Simulation summary

[RPBE] (11-20)-oriented Li₂F surface (P-3m1, no. 164), 7.2 Å slab: DOS near E_F (about ±0.2 eV) = 0.201 states/eV per atom
[MS2] Nb₂ScYSe₁₂, 2D form: DOS near E_F (about ±0.4 eV) = 0.274 states/eV per atom
[GGA-PBE] TiLi₈O₆ (P6₃cm, no. 185), neutral interstitial fluorine, 30 atoms/cell: cell spin magnetic moment = 1 μ_B, highest spin magnetic moment among all atomic sites = 0.315 μ_B
[GGA-PBEsol] (010)-oriented Zn₂MgO₃ surface (Imm2, no. 44), 19.4 Å slab: theoretical band gap E_g = 1.48 eV [measured: Zn2MgO3 (alloy, P63mc): band gap = 3.99 eV (film, optical transmission)]
[r²SCAN+rVV10] Ru (Fm-3m), (111) surface, 10.9 Å film: DOS near E_F (about ±0.2 eV) = 1.194 states/eV per atom
[GGA-PBEsol] Sc3Al2N5 (C2/m), (100) surface, 8.8 Å film: E_vac − E_VBM = 4.04 eV
[PET-OMAD-S (machine-learned potential)] Sn₃CuAu₂ (P-3m1, no. 164): G_H = 26.40 GPa, E_VRH = 71.79 GPa, elastic constant C11 = 109.8 GPa, elastic constant C12 = 73.91 GPa, elastic constant C13 = 62.65 GPa, elastic constant C33 = 153.2 GPa
[LDA] LiCa2Ag3 (P-3m1): mean atomic volume = 20.7 Å^3/atom
[GGA-PBEsol] tungsten ditelluride, neutral tungsten-on-tellurium antisite defect in a sheet, 36 atoms/cell: theoretical width of the largest electronic gap close to E_F = 0.897 eV, theoretical energy gap between occupied and unoccupied states = 0.000 eV
[GGA-PBE] Ge₂SiN₄ (Imma, no. 74), neutral germanium-on-silicon antisite defect, 28 atoms/cell: mean radial shift ⟨Δr⟩ of the defect's first neighbours (negative if inward) = 0.070 angstrom, maximum change in position of a host atom = 0.084 angstrom
[r²SCAN] B20 MnSi (P213), (001) surface, 8.9 Å film: net spin moment = 1.05 Bohr magnetons per atom
[HSE06@PBE] zinc-blende SnC (F-43m): theoretical band gap E_g = 1.59 eV
[GGA-PBE] (11-20)-oriented NbTiCN surface (R3m, no. 160), 7.7 Å slab: DOS near E_F (about ±0.2 eV) = 0.431 states/eV per atom
[GGA-PBE] RbKGeF6 (P3m1): total (electronic + ionic) dielectric constant = 8.8
[GGA-PBEsol] SnCoRu₂ (Fm-3m, no. 225): unit cell dimension a = 6.114 angstrom, volumetric mass density = 11.04 g cm⁻³, average distance from each atom to its closest neighbor = 2.647 angstrom, smallest interatomic separation = 2.647 angstrom
[rSCAN] Mg₃SeO₆ (R-3, no. 148) (remark: doubtful: it includes the strain energy of another functional's geometry): enthalpy of formation = -2.19 eV/atom
[GGA-PBE] Ga₂Sc₂SiO₈ (C2/m, no. 12), neutral interstitial lithium, 39 atoms/cell (remark: doubtful: the moment doesn't fit the electron count, so bands are partly filled on this k-mesh): cell spin magnetic moment = 0.523 μ_B, highest spin magnetic moment among all atomic sites = 0.102 μ_B
[GGA-PBEsol] ordered InSe₀.₅S₀.₅ (Pmn2₁, no. 31) (remark: doubtful: it includes the strain energy of another functional's geometry): enthalpy of formation = -0.47 eV/atom
[PBE+D3] SnPbBa₂O₆ (C2/m, no. 12), neutral oxygen vacancy (4-fold site), 30 atoms/cell: theoretical energy gap between occupied and unoccupied states = 0.518 eV
[LDA] (11-20)-oriented WHfN₂ surface (P-6m2, no. 187), 5.8 Å slab: surface energy per unit area = 2.89 J m-2
[LAK] TiC2O6 (C222): conduction-band effective mass = 2.06 m₀
[GGA-PBE] LiAgCl2 (C2/m), Cd substituting for Li, 1 in 8: theoretical width of the largest electronic gap close to E_F = 1.430 eV, theoretical energy gap between occupied and unoccupied states = 0.000 eV
[GGA-PBE] ordered Sn₀.₁₂₅Ge₀.₈₇₅ (Amm2, no. 38), thallium substituting for tin, 1-in-4 replacement: DOS near E_F (about ±0.4 eV) = 0.138 states/eV per atom
[LDA] Al₂Mg, (11-20) thin film, parent-cubic {110} orientation, thickness of about 7 Å, with replacement of the outermost aluminum by indium: WF = 3.89 eV